First-principles data

- TiSnO4 (Cmmm): DFT (r2SCAN) volume 11.3 Å³ per atom
- Cu3Au-type PdCu3: DFT (r2SCAN) formation energy -0.10 eV per atom
- Sc3AlN4 (Cmmm): DFT (r2SCAN) (remark: without LO-TO splitting) highest zone-center phonon 710 cm⁻¹
- La4Mg3Ga (R-3m, no. 166), [1-100] axis strained uniaxially by -1.5%: DFT (PBEsol) theoretical band gap 0.00 eV
- HfMnIrRh (F-43m, no. 216): DFT (r2SCAN) magnetic moment 1.25 μB per atom
- FePTe (P21/c, no. 14): hybrid DFT (HSE06) theoretical smallest direct gap 1.933 eV
- MgRuRhSi (F-43m): hybrid DFT (HSE06) (remark: doubtful: it includes the strain energy of another functional's geometry) formation energy -0.79 eV per atom
- CaMgGa3 (I-4m2): DFT (PBEsol) elastic constant C33 122.1 GPa, elastic constant C44 41.86 GPa, Poisson's ratio (Hill average) 0.213, longitudinal speed of sound in a polycrystal 4.839 km/s, transverse speed of sound in a polycrystal 2.921 km/s, elastic Debye temperature 352.2 K
- Cd5ZnSeS3Te2 (Cm), -1% biaxial strain in the (010) plane: DFT (PBEsol) theoretical smallest direct gap 0.510 eV
- Y2Ni2Te (P-6m2, no. 187), -1% equibiaxial strain in (0001): DFT (r2SCAN) lowest optical phonon at the zone centre (negative if imaginary) 85.21 cm⁻¹
- MgSnO3 (R3c): DFT (LDA) volume 10.9 Å³ per atom
- WRuIr2 (P4/mmm, no. 123): DFT (PBEsol) bulk modulus 372 GPa
- Ti2Ag2Cu2InAl (P-4m2, no. 115): PET-OMat-S (machine-learned potential) volume 16.1 Å³ per atom
- VPt2S6 (C2/m, no. 12): r2SCAN+D3(BJ) (remark: doubtful: the run may have ended in a false, metastable or unconverged electronic or spin state) density of states within about 0.2 eV of the Fermi level 0.307 states/eV per atom, spin polarisation near the Fermi level 66.74 %, largest spin moment on one atom 1.145 μB
- Pt4SiGe3 (Pmm2, no. 25): DFT (r2SCAN) density 10.68 g/cm³, mean distance to the nearest neighbour 2.444 Å, lattice constant a 2.813 Å, lattice constant b 4.000 Å, lattice constant c 14.18 Å, mean distance from the Pt site to its 4 nearest neighbours 2.536 Å
- In4P2AsSb (P-4m2, no. 115): PET-OMat-S (machine-learned potential) bulk modulus 48 GPa
- RbLi2SbBr6 (R-3), -0.8% biaxial strain in the (0001) plane: vdW-DF-cx (remark: without LO-TO splitting) highest zone-center phonon 318 cm⁻¹
- In2Al5Sb7 (R3m): r2SCAN+D4 hole mass (harmonic mean over directions) 0.178 m_e
- CdGa2Te4 (R-3m, no. 166): r2SCAN+D3(BJ) (remark: without LO-TO splitting) highest zone-center phonon 259 cm⁻¹; vs experiment: CdGa2Te4 (I-4): highest zone-centre phonon = 234 cm⁻¹ (Raman scattering)
- ScPt2Sn (P4/mmm): DFT (LDA) (remark: without LO-TO splitting) highest zone-center phonon 230 cm⁻¹
- InSBr (P3m1, no. 156): SG4 (remark: doubtful: it includes the strain energy of another functional's geometry) formation energy -0.71 eV per atom
- SnF3 (Fm-3m): SCAN+rVV10 formation energy -2.54 eV per atom
- MgCdZn2O4 (I-42m, no. 121): DFT (PBEsol) bulk modulus 127 GPa
- K4H3F (I4/mmm, no. 139): hybrid DFT (HSE06) volume 21.7 Å³ per atom